WC run on stannite Cu₂MnSnS₄, +1.5% (100) biaxial strain, out-of-plane dimension fixed (remark: doubtful) finished: D(E) averaged from about 0.2 eV below to about 0.2 eV above E_F = 0.099 states/eV per atom, spin polarization near the Fermi level = 17.81 %
PBE+D3(BJ) run on Ag₂CuAl (P4/mmm), at a pressure of 4 GPa finished: D(E) averaged from about 0.2 eV below to about 0.2 eV above E_F = 0.281 states/eV per atom, ⟨v_F⟩ = 11.06 10⁵ m/s
PBE run on HfTi₂Si₂ (I4/mmm), +2.4% (110) biaxial strain, out-of-plane dimension fixed finished: D(E) averaged from about 0.2 eV below to about 0.2 eV above E_F = 0.717 states/eV per atom, average in-plane stress (tensile positive) = 7.313 GPa
WC run on B2 CoSi finished: D(E) averaged from about 0.2 eV below to about 0.2 eV above E_F = 0.890 states/eV per atom, ⟨v_F⟩ = 2.540 10⁵ m/s, spin polarization near the Fermi level = -54.30 %, maximum local spin moment = 0.490 Bohr magnetons
PBEsol run on CuRu (Pm3̄m) finished: D(E) averaged from about 0.2 eV below to about 0.2 eV above E_F = 1.269 states/eV per atom, ⟨v_F⟩ = 3.747 10⁵ m/s
r2SCAN run on AgTiS2 (R3m) finished: D(E) averaged from about 0.2 eV below to about 0.2 eV above E_F = 0.584 states/eV per atom, ⟨v_F⟩ = 3.209 10⁵ m/s
PW91 run on WMo₃ (P2/m), +3% (001) biaxial strain finished: D(E) averaged from about 0.2 eV below to about 0.2 eV above E_F = 0.590 states/eV per atom
PW91 run on FePtB (Fmmm), cell parameters taken from FeCoB finished: D(E) averaged from about 0.2 eV below to about 0.2 eV above E_F = 0.818 states/eV per atom, spin polarization near the Fermi level = -31.21 %, maximum local spin moment = 1.532 Bohr magnetons
vdW-DF-cx run on rock salt HfC (Fm3̄m), [001]–[110] shear strain: +2.25% finished: D(E) averaged from about 0.2 eV below to about 0.2 eV above E_F = 0.143 states/eV per atom, E(ε) − E(0) = 3.390 meV per atom, stress in shear = 3.939 GPa
PBEsol run on Ce₂BiO₂ (I4/mmm) finished: D(E) averaged from about 0.2 eV below to about 0.2 eV above E_F = 1.995 states/eV per atom, spin polarization near the Fermi level = 89.24 %, maximum local spin moment = 0.536 Bohr magnetons
LDA run on L10 CoPd finished: D(E) averaged from about 0.2 eV below to about 0.2 eV above E_F = 1.256 states/eV per atom, ⟨v_F⟩ = 3.298 10⁵ m/s, spin polarization near the Fermi level = -75.60 %, maximum local spin moment = 1.906 Bohr magnetons [measured: Co0.5Pd0.5 (alloy, Fm-3m): ordered moment 1.97 μB (for Co, magnetic diffuse neutron scattering)]
r2SCAN run on Cu₂MnSn (Cmcm), -1.5% (100) biaxial strain finished: D(E) averaged from about 0.2 eV below to about 0.2 eV above E_F = 0.397 states/eV per atom, spin polarization near the Fermi level = -32.15 %, maximum local spin moment = 3.874 Bohr magnetons, E(ε) − E(0) = 4.017 meV per atom, average in-plane stress (tensile positive) = -2.740 GPa [measured: unstrained Cu2MnSn (Heusler, Fm-3m): ordered moment 4.1 μB (for Mn)]